Within GGA-PBEsol, a (110) thin film of InNiY2 (roughly 7 angstroms thick, using the ordered phase's crystallographic axes, outermost indium atoms replaced by aluminum) is found to have a density of electronic states g(E) within roughly 0.2 eV on either side of the Fermi level of 0.801 states/eV per atom.

Within HSE, a Rh substitutional on Co in a sheet of AuCoF6 (site fraction 1/4) is found to have an E_vac − E_VBM of 8.6 eV.

Within PET-OMat-S (machine-learned potential), InP [P42/mnm] is found to have a cell volume per atom of 28 Å^3/atom. When InP (F-43m) is measured, the volume is 25.03 Å³/atom (diffraction).

Within HSE, a (001)-oriented surface of Ba2O4V [I4/mmm, #139] (film 6.6 angstroms in thickness) (remark: doubtful: this k-mesh is coarse for a metal) is found to have an electron affinity of 0.7 eV.

KNaS [P4/nmm, #129] was studied in GGA-PBEsol, where its calculated largest energy gap near the Fermi level equals 2.467 eV and its calculated highest occupied to lowest unoccupied eigenvalue gap equals 2.467 eV.

HfTi3Pt6Ni6 [Fmm2] was studied in GGA-PBEsol, where its cell volume per atom equals 13 Å^3/atom.

Within HISS, a (110)-oriented surface of Fe3NiPt2 [P4/mmm, #123] (film 11.2 angstroms in thickness) (remark: doubtful: it includes the strain energy of another functional's geometry) is found to have a surface energy γ of 1.8 J m⁻².

η-AuSn4 [Ccce, #68] was studied in GGA-PBEsol, where its cell volume per atom equals 25 Å^3/atom. In experiments on AuSn4 (Aea2), the volume is 24.84 Å³/atom (diffraction).

Au2CoNiSn8 [I4/mmm, #139] was studied in r²SCAN, where its density of electronic states g(E) within roughly 0.4 eV on either side of the Fermi level equals 0.436 states/eV per atom.

Within HSE, AsGaIn2P2 [I-4m2, #119] is found to have a calculated minimum vertical band gap of 1.189 eV.

Within DFT-LDA, ordered SnSTe0.5Se0.5 [Pmc21, #26] is found to have a ΔE_f of -0.3 eV atom⁻¹.

A F substitutional on O (next to 5 Cd and 1 Zn) in ordered Mg0.375Cd0.5Zn0.125O [Pmm2, #25] (6.25% F-doped) was studied in DFT-LDA, where its calculated largest energy gap near the Fermi level equals 0.301 eV and its calculated highest occupied to lowest unoccupied eigenvalue gap equals 0.000 eV.

A (001)-oriented surface of CrRh2 [I4/mmm, #139] (film 11.0 angstroms in thickness) was studied in r²SCAN, where its average nearest-neighbour interatomic distance equals 2.532 Å, its height difference between the highest and lowest nuclei in the film equals 8.864 Å and its shortest interatomic contact equals 2.519 Å.

Within OFR2, Au substituting for Ag in LaAgO [P4/nmm] (1 in 8) (remark: doubtful: it includes the strain energy of another functional's geometry) is found to have an energy of substitution of -0.8 eV.

Within r2SCAN+SOC, the (11-20) surface of TaWC2 [P-6m2] (4.4 Å film) (remark: doubtful: it includes the strain energy of another functional's geometry) is found to have a surface energy γ of 3.4 J m⁻².

A (010) thin film of BiCsRbTl (roughly 9 angstroms thick, using the ordered phase's crystallographic axes, outermost rubidium atoms replaced by potassium) was studied in rev-vdW-DF2, where its calculated band gap equals 0.0 eV.